Compound, Symmetry, Case, Method, Remark, Result, measured
xenotime-type ScPO4, -, +0.75% uniaxial strain along [110], DFT (PBEsol), -, mean transverse strain -0.256 %, -
CdVO3, Cmcm, -, r2SCAN meta-GGA, -, formation energy -2.1 eV per atom, -
MnZnTe2, #166, -, WC, -, magnetic moment 0.9 μB per atom, -
Ba2Zn3As2O2, #139, -, PET-OMat-S (machine-learned potential), -, volume 20 Å³ per atom, -
Nb2O5, #55, -, DFT (PBEsol), -, formation energy -2.6 eV per atom, Nb2O5 (phase not stated): formation enthalpy -1939 kJ/mol (298 K)
HfSi3C3Sn, #8, -, DFT (PBEsol), -, density of states within about 0.2 eV of the Fermi level 0.262 states/eV per atom, -
Sn4Ge9Pb3, #156, -, DFT (PBEsol), -, volume 29 Å³ per atom, -
ThCr2Si2-type Co2TlS2, -, -, DFT (PBE), -, density of states within about 0.2 eV of the Fermi level 0.660 states/eV per atom; spin polarisation near the Fermi level 29.12 %; largest spin moment on one atom 0.790 μB; Drude plasma energy (mean over directions) 3.502 eV; Drude plasma energy (in the basal plane) 4.095 eV; Drude plasma energy (along c) 1.803 eV, "ordered moment 0.82 μB (for Co, saturated moment per Co)"
Ni4CuAl5, #83, -, TPSS, -, volume 12 Å³ per atom, -
K2AuF4, #12, started as P2/c, DFT (PBEsol), -, formation energy -1.9 eV per atom, -
Nb2S5, #139, -, SevenNet-l3i5 (machine-learned potential), doubtful: it relaxed to a cell whose proportions differ from the given one's by over 8%, volume 35 Å³ per atom, -
SiGe, P3m1, "+3.6% uniaxial strain along [11-20], other dimensions held", SCAN, -, computed smallest direct gap 0.342 eV, -
AlBP2, #160, -, DFT-LDA, -, volume 16 Å³ per atom, -
HfPbGeSiO8, #3, -, mBJ, -, electron effective mass 0.43 electron masses, -
AuInSe2, #156, -, SCAN, doubtful: it includes the strain energy of another functional's geometry, formation energy -0.3 eV per atom, -
Ag2CO3, #12, on the lattice of Na2CO3, RPBE, -, computed band gap 0.7 eV, "unstrained Ag2CO3 (monoclinic, P21/m): band gap 2.36 eV (powder, UV-vis diffuse reflectance)"